First-principles data

| Formula | Space group | Case | Theory | Volume [Å³ per atom] | measured |
|---|---|---|---|---|---|
| SrMg₂SbBi | P3m1 | - | PET-OMAD-S (machine-learned potential) | 30.4 | - |
| ZnAgAl2 | P4/mmm | - | DFT-PBEsol | 15.9 | - |
| Nb3B4 | Immm | -2.4% biaxial strain in the (100) plane | mBEEF | 9.9 | unstrained Nb3B4 (Immm): volume 10.97 Å³/atom (diffraction) |
| Ti₃TaC | Pm3̄m | - | vdW-DF-cx | 14.8 | - |